crystal	space group	case	theory	calculated energy band gap [eV]	measured
Ba1 Cs2 I4(010)	C2/m	7.6 Å film	r2SCAN	3.5	-
Y4SnTe4	C2/m	(010) surface, 8.6 Å film	HSE06	0.7	-
NbMo2Se6	Cm	sheet, 2 layers	HSEsol	0.0	-
La1 Mo1 O4	C2/c	-	PBEsol+DMFT	0.0	-
ordered Ga₀.₈Al₀.₂As₀.₈Sb₀.₂	R3m	-	optPBE-vdW	0.0	-
NaGaAs	C2/m	(001) surface, 21.3 Å film	HISS	1.0	-
SrCaAuAg	-	(110) film, about 8 Å thick, with Cu for the outermost Ag	HSE06	0.0	-
Cd1 Cu2 Ge1 S4	I-42m	-	HSEsol	1.5	Cd1 Cu2 Ge1 S4 (orthorhombic wurtzite-like, Pmn21): band gap = 2.05 eV (quoted from earlier experiment)
Ir1 Na1 S2(11-20)	P-3m1	7.3 Å film	PBEsol	0.3	-
ordered CdS₀.₇₅Te₀.₂₅	Cm	-	PBEsol	0.4	-
ordered NbCoSi₀.₇₅Ge₀.₂₅	P-43m	-	HSE06	1.6	-
Na3As-type Na₃P(10-10)	-	4.3 Å film	HSEsol	0.5	-